Calculated properties

We ran EAM (force field) on Au5Ta (C2/m, No. 12) (remark: doubtful: it relaxed to a cell whose proportions differ from the given one's by over 8%) and found that its bulk modulus B0 is 147 GPa.
We ran r2SCAN on delafossite CuGaO2 (R-3m) and found that its bulk modulus B0 is 174 GPa. Measurements on CuGaO2 (R-3m) find a bulk modulus of 202 GPa (delafossite, powder).
We ran HSE06 on Ag2GaSc (P4/mmm, No. 123) and found that its bulk modulus B0 is 78 GPa.
We ran PBEsol on Ca2PdPt (Fm-3m, No. 225) and found that its bulk modulus B0 is 73 GPa.
When Cl4Ir4OS3 (P3m1, No. 156) is calculated with rVV10, the bulk modulus B0 is 45 GPa.
When C2LaNSc2 (P-3m1, No. 164) is calculated with MACE-MPA-0 (machine-learned potential), the bulk modulus B0 is 135 GPa.
We ran PBEsol on Bi2Os (Pnnm, No. 58) and found that its bulk modulus B0 is 113 GPa.
We ran PET-OMat-S (machine-learned potential) on CrRh4CuGa2 (P4/mmm) and found that its bulk modulus B0 is 193 GPa.
We ran PET-MAD-S 1.6 (machine-learned potential) on CuRuZn (P4/nmm, No. 129) and found that its bulk modulus B0 is 154 GPa.
We ran PET-OMat-S (machine-learned potential) on AgEr2Pd (P4/mmm, No. 123) and found that its bulk modulus B0 is 77 GPa.
When MgThBr6 (P-31m) is calculated with HSE06+D3(BJ), the bulk modulus B0 is 14 GPa.
We ran PBEsol on ordered In0.8Ga0.2As (I-4, No. 82) and found that its bulk modulus B0 is 58 GPa.
When Mo6NiRh (Pm-3, No. 200) is calculated with PBEsol, the bulk modulus B0 is 277 GPa.
We ran PBEsol on ordered Mg0.75Zn0.25Pt (I4/mmm, No. 139) and found that its bulk modulus B0 is 151 GPa.
When ordered InAl0.5Ga0.5NSb (Pm, No. 6) is calculated with PBEsol, the bulk modulus B0 is 44 GPa.
When VW (Cmme, No. 67) is calculated with PET-OMAD-S (machine-learned potential), the bulk modulus B0 is 231 GPa.
We ran HSE12s on AlLuNi4 (F-43m, No. 216) and found that its bulk modulus B0 is 153 GPa.
When AgBaIrNi (R3m, No. 160) is calculated with MACE-MPA-0 (machine-learned potential), the bulk modulus B0 is 60 GPa.
When GeOSc4Se2 (P2/m, No. 10) is calculated with MACE-MPA-0 (machine-learned potential), the bulk modulus B0 is 83 GPa.
When Lu2NSn (R-3m, No. 166) is calculated with SevenNet-l3i5 (machine-learned potential), the bulk modulus B0 is 131 GPa.
When Al2IrRu2Ti (Cmmm, No. 65) is calculated with PET-OMat-S (machine-learned potential), the bulk modulus B0 is 212 GPa.
When BeSTe4Zn4 (I-4, No. 82) is calculated with PBEsol, the bulk modulus B0 is 57 GPa.
We ran PBEsol on Al2MoZn (I4/mmm, No. 139) and found that its bulk modulus B0 is 152 GPa.
We ran SevenNet-l3i5 (machine-learned potential) on BaPtZn (P63/mmc, No. 194) and found that its bulk modulus B0 is 54 GPa.
When AuCuGaLa (R3m, No. 160) is calculated with MACE-MPA-0 (machine-learned potential), the bulk modulus B0 is 72 GPa.
When NaSTl (P3m1, No. 156) is calculated with PBEsol, the bulk modulus B0 is 18 GPa.
When ordered CrSn1.5Ge0.5 (Amm2, No. 38) is calculated with HSE06, the bulk modulus B0 is 123 GPa.
When Hf2WTiSi4 (Pmm2) is calculated with MACE-MPA-0 (machine-learned potential) (remark: doubtful: it relaxed to a cell whose proportions differ from the given one's by over 8%), the bulk modulus B0 is 133 GPa.
We ran HSE06 on V3Mn (P4/mmm) and found that its bulk modulus B0 is 234 GPa.
When AgInO4Sn (I-4, No. 82) is calculated with PBEsol, the bulk modulus B0 is 48 GPa.
When TiNbAl2 (Pmn21) is calculated with PBEsol, the bulk modulus B0 is 137 GPa.
We ran PBEsol on Pd2W (Immm, No. 71) and found that its bulk modulus B0 is 271 GPa.